{"compound": "Ag", "space_group": "Fm-3m", "method": "GGA-PBE", "electronic density of states near the Fermi level (within about 0.2 eV) [states/eV per atom]": 0.275, "average electron speed at the Fermi level [10⁵ m/s]": 13.93, "modulus of rigidity (Hill average) [GPa]": 27.18, "Young's modulus E in the Hill approximation [GPa]": 74.18, "stiffness matrix element C11 [GPa]": 111.0, "stiffness matrix element C12 [GPa]": 81.73, "experiment": "shear modulus 30.3 GPa (293 K, isotropic aggregate), Young's modulus 82.7 GPa (293 K, isotropic aggregate), C11 124 GPa (A1, single crystal, 298 K, adiabatic), C12 93.4 GPa (A1, single crystal, 298 K, adiabatic)"}
{"compound": "Heusler Co2MnSi", "space_group": "Fm-3m", "system": "+4.5% shear strain between [110] and [001]", "method": "GGA-PBEsol", "calculated energy gap [eV]": 0.00, "experiment": "unstrained Co2MnSi (full-Heusler, Fm-3m): band gap 0 eV (metallic, no gap)"}
{"compound": "As4 Ga1 In3", "space_group": "P-43m", "method": "revPBE+D3", "remark": "doubtful", "empirical Vickers hardness estimate [GPa]": 2.856, "polycrystalline P-wave velocity [km s⁻¹]": 3.865, "transverse wave speed cT in a polycrystalline solid [km s⁻¹]": 1.887, "Debye temperature from elastic wave velocities [K]": 208.1}
{"compound": "TaCrN2", "space_group": "Imm2", "system": "on the lattice of TaNbN2", "method": "optB88-vdW", "electronic density of states near the Fermi level (within about 0.2 eV) [states/eV per atom]": 0.534, "average electron speed at the Fermi level [10⁵ m/s]": 1.883, "spin polarisation of the electronic states near the Fermi level [%]": 81.22, "largest local spin magnetic moment μ_spin [μ_B]": 1.231}
{"compound": "C6 Si5 Ta1", "space_group": "P3m1", "method": "GGA-PBE", "electronic density of states near the Fermi level (within about 0.4 eV) [states/eV per atom]": 0.182}
{"compound": "Ge1 Hf2 O8 Si1", "space_group": "P3m1", "method": "GGA-PBEsol", "cell volume per atom [Å³ per atom]": 23.5}
{"compound": "Ag2 Hg1 O4 Si1", "space_group": "Pc", "system": "+0.8% strain applied along the [010] axis", "method": "SevenNet-l3i5 (machine-learned potential)", "E_strain [meV/atom]": 0.148, "uniaxial stress (tension positive) [GPa]": 0.396}
{"compound": "I1 P1 Zn2", "system": "2D sheet", "method": "HSE06@PBE", "calculated minimum direct band gap [eV]": 2.124}
{"compound": "Mn2Fe3Co7", "space_group": "Fmmm", "method": "PET-OMat-S (machine-learned potential)", "modulus of rigidity (Hill average) [GPa]": 111.7, "Young's modulus E in the Hill approximation [GPa]": 212.6, "polycrystalline Poisson's ratio ν (Hill average)": -0.048, "polycrystalline P-wave velocity [km s⁻¹]": 4.848, "transverse wave speed cT in a polycrystalline solid [km s⁻¹]": 3.506, "Debye temperature from elastic wave velocities [K]": 514.9}
{"compound": "Pb3 Zn1", "space_group": "Fm-3m", "method": "LAK", "electronic density of states near the Fermi level (within about 0.2 eV) [states/eV per atom]": 0.469, "average electron speed at the Fermi level [10⁵ m/s]": 10.43}
{"compound": "Mo1 S4 W1", "space_group": "P-6m2", "system": "P = 2 GPa", "method": "PBE+D3(BJ)", "static k value": 12.8}
{"compound": "Al3 Co1 Cu2", "space_group": "P4mm", "system": "P = 1.5 GPa", "method": "WC", "electronic density of states near the Fermi level (within about 0.2 eV) [states/eV per atom]": 0.482}
{"compound": "Au1 Cl2 Li1", "space_group": "R-3m", "system": "at the lattice parameters of LiAgCl2", "method": "HSE06+D4", "calculated energy gap [eV]": 2.27}
{"compound": "Ba1 Br6 Li2 Sr1", "space_group": "P4/mmm", "method": "GGA-PBEsol", "mass density [g cm⁻³]": 4.590, "mean nearest-neighbour (NN) spacing [Å]": 2.736, "cell length a [Å]": 5.066, "c-axis lattice parameter [Å]": 10.12, "Br-site bond length averaged over the 2 nearest neighbours [Å]": 2.533}
{"compound": "Se4 W1 Zr1", "space_group": "Pmn21", "method": "LAK", "electronic density of states near the Fermi level (within about 0.4 eV) [states/eV per atom]": 0.499}
{"compound": "Cu1 Pb1 Zr1", "space_group": "P63/mmc", "method": "GGA-PBE", "cell volume per atom [Å³ per atom]": 19.8}
{"compound": "As2 La1 Pd2", "space_group": "I4/mmm", "system": "(001) biaxial strain, ε = +4.5%", "method": "r2SCAN meta-GGA", "cell length a [Å]": 4.524, "c-axis lattice parameter [Å]": 9.923, "mass density [g cm⁻³]": 8.203, "mean nearest-neighbour (NN) spacing [Å]": 2.701, "minimum first-shell distance around As [Å]": 2.500, "maximum first-shell As–neighbour separation r_max [Å]": 2.575}
{"compound": "Hf1 S1 Se1", "space_group": "P3m1", "method": "DFT-LDA", "ΔEf [eV atom⁻¹]": -1.60}
{"compound": "Al1 Ga2 In1 Sb4", "space_group": "Pmm2", "system": "P = 6 GPa", "method": "r2SCAN meta-GGA", "maximum first-shell Ga–neighbour separation r_max [Å]": 2.593, "relative volume change [%]": -8.985}
{"compound": "Al1 Cl4 Li1", "system": "2D sheet", "method": "GGA-PBE", "CBM depth below vacuum [eV]": 3.05}
{"compound": "Mo1 Se4 W1", "space_group": "P-6m2", "method": "GW (G0W0@PBEsol)", "calculated energy gap [eV]": 1.15, "experiment": "Mo0.5W0.5Se2 (monolayer, P63/mmc): optical gap 1.57 eV (monolayer, 300 K, photoluminescence)"}
{"compound": "Al3 Ga2 In1 P6", "space_group": "Pm", "system": "(010) biaxial strain, ε = +0.5%", "method": "GLLB-SC", "harmonic mean of the directional hole effective masses [m₀]": 0.364}
{"compound": "Co3 Fe1 Mn1 Pd3", "space_group": "Pmmm", "system": "shear strain of +1.5% between the [100] and [001] directions", "method": "PW91", "net spin moment [μ_B/atom]": 1.41}
{"compound": "Ge1 O4 Si1", "space_group": "P21", "system": "+0.5% strain applied along the [100] axis", "method": "HSEsol", "calculated minimum direct band gap [eV]": 6.443}
{"compound": "Ag1 Fe1 La4 O8", "space_group": "Cmmm", "method": "PBE+U", "largest local spin magnetic moment μ_spin [μ_B]": 4.170}
{"compound": "B3 Lu1 Mn4 O10", "space_group": "Cm", "method": "PBE+U", "ΔEf [eV atom⁻¹]": -2.69}
{"compound": "Mg1 O4 Sn3", "space_group": "P4mm", "system": "at the lattice parameters of CdSn3O4", "method": "DFT-LDA", "harmonic mean of the directional hole effective masses [m₀]": 1.167}
{"compound": "Ni1 Pd1 Si4", "space_group": "R-3m", "method": "GGA-PBEsol", "mass density [g cm⁻³]": 5.305, "mean nearest-neighbour (NN) spacing [Å]": 2.364, "cell length a [Å]": 3.936, "c-axis lattice parameter [Å]": 19.42, "Pd-site bond length averaged over the 8 nearest neighbours [Å]": 2.464}
{"compound": "YGaO3", "space_group": "P3m1", "method": "GGA-PBE", "remark": "doubtful", "mean electronic dielectric constant ε∞": 4.778, "static refractive index n(0) averaged over directions": 2.186}
{"compound": "SiGe5N8", "space_group": "Pm", "system": "+3% biaxial strain in the (001) plane", "method": "r2SCAN meta-GGA", "maximum first-shell Si–neighbour separation r_max [Å]": 1.820, "out-of-plane strain ε⊥ for the (001) orientation [%]": -2.367}
{"compound": "O5 Ta2", "space_group": "Pmmn", "system": "(100) biaxial strain, ε = +1%", "method": "GGA-PBEsol", "E_strain [meV/atom]": 3.017, "average in-plane normal stress (+ tensile, − compressive) [GPa]": 3.632}
{"compound": "Al1 La2 Lu1 O6", "space_group": "C2/m", "method": "PBE+D3", "cell volume per atom [Å³ per atom]": 12.9}